Simulation summary

| crystal | symmetry | case | functional | remark | result | lab value |
|---|---|---|---|---|---|---|
| MoSeTe | #160 | - | LDA | - | mean high-frequency relative permittivity 16.90; static refractive index n(0) averaged over directions 4.111 | - |
| MgZnO2 | P3m1 | at 10 GPa | PBEsol+D4 | - | mean high-frequency relative permittivity 3.793; static refractive index n(0) averaged over directions 1.948 | - |
| TiSiC2 | #186 | biaxially strained by -1.6% in the (11-20) plane | GGA-PBE | doubtful | mean high-frequency relative permittivity 12.70; static refractive index n(0) averaged over directions 3.563 | - |
| GaAl2Sb3 | Imm2 | - | GGA-PBEsol | doubtful | mean high-frequency relative permittivity 13.99; static refractive index n(0) averaged over directions 3.740 | - |
| 2H-WSe2 | - | ε_biax = +4.5% in the (0001) plane, all other strains zero | PBE+D3(BJ) | doubtful | mean high-frequency relative permittivity 13.38; static refractive index n(0) averaged over directions 3.657 | unstrained WSe2 (P63/mmc): refractive index 4.5 (at 589 nm, only one index listed) |
| 1T-SnSSe | - | - | PBE+D3(BJ) | doubtful | mean high-frequency relative permittivity 10.20 | - |
| MgBe2N2 | #164 | - | LDA | - | mean high-frequency relative permittivity 4.657; static refractive index n(0) averaged over directions 2.158; birefringence (ne − no) 0.076 | - |
| SnO2 | #137 | - | GGA-PBE | doubtful | mean high-frequency relative permittivity 5.495; static refractive index n(0) averaged over directions 2.344 | SnO2 (P42/mnm): refractive index 2 (at 589 nm); SnO2 (rutile, P42/mnm): electronic permittivity 3.9 |
| ordered Ga0.25Al0.75P0.5As0.5 | #6 | - | GGA-PBEsol | doubtful | mean high-frequency relative permittivity 9.633; static refractive index n(0) averaged over directions 3.104 | - |
| calcite-type ScBO3 | #167 | [0001]–[1-100] shear strain: +2.4% | GGA-PBEsol | - | mean high-frequency relative permittivity 3.955; static refractive index n(0) averaged over directions 1.989 | unstrained ScBO3 (R-3c): refractive index 1.872 (at 589 nm, greatest principal value, handbook value in mineralogists' notation) |
| WZ InP | - | under uniaxial strain of +2% in the [0001] direction, other dimensions fixed | r²SCAN | doubtful | mean high-frequency relative permittivity 9.595 | unstrained InP (F-43m): electronic permittivity 9.52 (300 K) |
| TiSiO4 | #65 | ε_biax = +1.6% in the (001) plane, all other strains zero | GGA-PBE | doubtful | mean high-frequency relative permittivity 5.810 | - |